GdCl3 (P63/m): calculated and measured properties

Volume. Calculations give 25.38 Å³/atom with MACE-MPA-0 (machine-learned potential), 25.35 Å³/atom with PET-OMat-S (machine-learned potential), 23.45 Å³/atom with DFT (PBEsol), 25.12 Å³/atom with DFT (PBE), 23.92 Å³/atom with r²SCAN+rVV10 and 24.55 Å³/atom with DFT (r2SCAN). Experiment gives 24.09 Å³/atom (diffraction).

Formation energy. Calculations give -2.603 eV/atom with DFT (r2SCAN), -2.463 eV/atom with PET-OMat-S (machine-learned potential), -2.691 eV/atom with r²SCAN+rVV10, -2.398 eV/atom with MACE-MPA-0 (machine-learned potential), -2.298 eV/atom with DFT (PBE) and -2.359 eV/atom with DFT (PBEsol). In the lab it is -1008 kJ/mol, or -2.6118 eV/atom (formation enthalpy, 298 K) and -1007.6 kJ/mol, or -2.6108 eV/atom (formation enthalpy, hexagonal, 298 K).

Curie-Weiss temperature. Calculations give 3.8 K with DFT (r2SCAN). Experiment gives 2.6 K.